Calculated properties

[DFT (LDA)] RbPb2AsBr2 (P-6m2, no. 187) (remark: doubtful: the gap is so narrow that the bands may be crossed or inverted): calculated direct band gap = 0.017 eV
[DFT (PBE)] SrPb3 (Pm-3m, no. 221) (remark: doubtful): DOS within ~0.4 eV of E_F = 0.464 states/eV per atom
[DFT (PBE)] HfTiSi2(010) slab (Pmc21, no. 26), 5.1 Å film: DOS within ~0.2 eV of E_F = 1.130 states/eV per atom
[PET-OMat-S (machine-learned potential)] FeB-type HfSi(001) slab, 10.3 Å film: surface formation energy = 2.21 J m⁻²
[DFT (LDA)] IrPtGe2(100) slab (Pmn21, no. 31), 3.7 Å film: average nearest-neighbour interatomic distance = 2.450 Å, film thickness t from the outermost nuclear positions = 2.639 Å, closest atom–atom distance = 2.450 Å
[DFT (PBEsol)] Pb2ZrTiO6(010) slab (Amm2, no. 38), 16.0 Å film: surface formation energy = 0.80 J m⁻²
[DFT (PBEsol)] Ni7Ag (Fm-3m), neutral Ag-on-Ni antisite (next to 2 Ag and 10 Ni), 32-atom cell: DOS within ~0.4 eV of E_F = 1.505 states/eV per atom, spin polarization P close to the Fermi level = -56.30 %, total spin moment per cell = 14.12 μB, maximum local spin moment = 0.590 μB
[DFT (PBE)] InGa5As6 (P1, no. 1), neutral gallium-site vacancy (V_Ga) (site 4 of 5), 24-atom cell (remark: doubtful): total spin moment per cell = 0.386 μB, maximum local spin moment = 0.051 μB
[r²SCAN+D3(BJ)] BiTeCl (P63mc, no. 186), selenium atom occupying a chlorine lattice site (Se_Cl), 1 in 8: total spin moment per cell = 0.957 μB, maximum local spin moment = 0.173 μB
[DFT (PBEsol)] ScAlO3 (R3c, no. 161): directional harmonic mean hole mass ⟨1/m_h*⟩⁻¹ = 1.106 m0, Hill-averaged shear modulus G_H = 105.4 GPa, polycrystalline Young's modulus (Hill) = 267.1 GPa, elastic stiffness constant C11 = 386.2 GPa, elastic stiffness constant C12 = 177.2 GPa; vs experiment: ScAlO3 (perovskite, Pnma): shear modulus = 140 GPa (isotropic aggregate value)
[HSEsol] CdZnTe2 (R3m), neutral Cd vacancy, 28-atom cell (remark: doubtful): total spin moment per cell = 2 μB
[DFT (LDA)] Cd2TeSe (P-4m2) (remark: doubtful: it includes the strain energy of another functional's geometry): enthalpy of mixing ΔH_mix from the F-43m end members CdTe and CdSe = 14.48 meV/atom
[MACE-MPA-0 (machine-learned potential)] HfZrNbN3 (C2), C substituting for N (site 1 of 3), 1 in 15: ΔE_sub = 1.06 eV
[DFT (LDA)] orthorhombic GeS (Pnma, no. 62), 2D sheet, 2 layers: calculated electronic band gap = 1.02 eV; vs experiment: GeS (Pnma): band gap = 1.6 eV (nanostructure, 60 layers, absorption edge)
[Stillinger-Weber (force field)] Zn3STe2 (I-4m2, no. 119): compression modulus = 77 GPa
[DFT (PBEsol)] Pd6GeSi2 (P31m, no. 157), arsenic atom occupying a silicon lattice site (As_Si), 1 in 6: ΔE_sub = 0.77 eV
[DFT (PBEsol)] Nd2CuO4(100) slab (I4/mmm, no. 139), 3.9 Å film: surface formation energy = 1.09 J m⁻²
[PW91] HfWTe8(100) slab (P422, no. 89), 19.4 Å film (remark: doubtful: it includes the strain energy of another functional's geometry): surface formation energy = 0.11 J m⁻²
[PET-MAD-S 1.6 (machine-learned potential)] L11 PtAg (R-3m), (10-10) surface, 4.9 Å film: surface formation energy = 1.50 J m⁻²
[DFT (PBEsol)] HfSn3O8 (C2/m, no. 12), nitrogen atom occupying an oxygen lattice site (N_O) (site 3 of 3), 12.5% N: calculated largest energy gap near the Fermi level = 0.757 eV, calculated E_LUMO − E_HOMO = 0.757 eV
[DFT (PBEsol)] HfZr2CN2 (P-3m1), P substituting for C, 1 in 4: a = 3.276 Å, c = 8.005 Å, ⟨d⟩ from the doped site to its 6 NNs = 2.437 Å, atomic volume change ΔΩ/Ω_0 = 3.393 %
[revPBE] Pt2InAs(100) slab (Pmn21, no. 31), 7.4 Å film: DOS within ~0.2 eV of E_F = 0.379 states/eV per atom
[r²SCANh+D4] Tl2O, nitrogen atom occupying an oxygen lattice site (N_O) in a sheet, 1 in 12: ionisation energy = 5.06 eV
[HSE06@PBE] Ge4SSeTe2 (Pm, no. 6), 2D sheet, 2 layers (remark: doubtful): ionisation energy = 4.77 eV